At the r2SCAN level, InGa2N2As [Imm2] shows an enthalpy of formation of -0.23 eV per atom.
At the r2SCAN level, LiAlSe₂O₈ [#12] (remark: without LO-TO splitting) shows an ω<sub>max</sub>(Γ) of 1000 1/cm.
At the PBEsol level, Rb₂AcBiS₄ [#10] shows an isotropic aggregate V<sub>S</sub> of 2.061 km/s and an elastic-constant Debye temperature T<sub>D</sub> of 219.8 K.
At the HSE06 level, B2 CoAl [No. 221] (+3.6% shear deformation between [110] and [001]) shows a lowest zone-center optical phonon frequency (negative if imaginary) of 315.0 1/cm.
At the HSE06 level, Mg<sub>2</sub>CdHgS<sub>3</sub>Se [No. 6] shows a calculated band gap of 2.09 eV.
At the HSE06 level, RuPdAlGa [No. 47] (using the RuPdZnGa cell parameters) shows a calculated band gap of 0.00 eV.
At the Hartree-Fock level, LiLuAg<sub>2</sub>P<sub>2</sub> [No. 164] (using the LiLaAg<sub>2</sub>P<sub>2</sub> cell parameters) shows a calculated band gap of 5.63 eV.
At the MACE-MPA-0 (machine-learned potential) level, Sc<sub>2</sub>HfAu [No. 123] shows an elastic tensor component C<sub>44</sub> of 49.78 GPa, a ν<sub>H</sub> of 0.312, a longitudinal sound speed in the polycrystalline material of 3.772 km/s, an isotropic aggregate V<sub>S</sub> of 1.970 km/s and an elastic-constant Debye temperature T<sub>D</sub> of 236.6 K.
According to WC, post-perovskite MgGeO<sub>3</sub> [No. 63] has a calculated minimum vertical band gap of 2.912 eV. Experiment gives MgGeO3 (Pbca) an optical gap of 5.68 eV (polycrystal, 295 K, diffuse reflectance).
At the PBEsol level, TiMo<sub>2</sub>Sn [No. 40] shows an average volume per atom of 16.3 Å³/atom.
At the PBEsol level, WC-type RuB (biaxially strained by +1.2% in the (11-20) plane) shows a density of states within about 0.2 eV of the Fermi energy of 0.270 states/eV per atom, a Fermi velocity averaged over the Fermi surface of 6.663 10⁵ m/s, an elastic strain energy of 6.307 meV per atom and a mean in-plane stress σ<sub>∥</sub> (positive = tensile) of 8.336 GPa.
At the PET-OMat-S (machine-learned potential) level, MgHg2SeTe2 [P3m1] shows a B<sub>0</sub> of 36 GPa.